Simulation summary

compound	symmetry	functional	formation enthalpy [eV/atom]	expt.
orthorhombic Tl₃PS₄	Pnma	r2SCAN+rVV10	-0.51	-
klockmannite CuSe	P63/mmc	r2SCAN+D3	-0.15	formation enthalpy -39.5 kJ/mol, or -0.205 eV/atom (298 K)
dimorphite (As₄S₃)	Pnma	r2SCAN+D4	-0.13	-
layered LiCoO₂	R3̄m	r2SCAN+D3	-1.79	formation enthalpy -678.1 kJ/mol (powder, 298 K, high-temperature oxide melt drop solution calorimetry)
zinc-blende GaP	F4̄3m	PBEsol	-0.40	formation enthalpy -102.5 kJ/mol (cubic, 298 K)
zinc-blende BP	F-43m	PBE	-0.43	formation enthalpy -0.598 eV/atom (cubic, 298 K)
kalininite (ZnCr₂S₄)	-	HSE06	-1.07	-
monoclinic Na₂Zn₃(SeO₃)₄	C2/c	LAK	-1.38	-
trigonal Cs₃Bi₂Br₉	P3̄m1	BLYP	-1.30	-
rock-salt CaS	Fm-3m	PET-OMATPES (a learned potential that was trained on r2SCAN), at its own relaxed structure and not DFT's	-2.44	formation enthalpy -480 kJ/mol (298 K)
pyrite-type PtAs₂	-	LAK	-0.52	formation enthalpy -176 kJ/mol (give or take 0.051, at 298 K, from decomposition pressures by torsion effusion)
C15 YAl₂	-	rev-vdW-DF2	-0.56	formation enthalpy -160 kJ/mol (give or take 0.026, at 298 K, by high-temperature Calvet calorimetry)